Fe(C4H4N8)(SCN)2·2H2O (P-1): theory against experiment

### Volume
| source | value | notes |
|---|---|---|
| r2SCAN+rVV10 | 10.93 Å³/atom | calculated |
| experiment | 11.85 Å³/atom | 173 K, diffraction |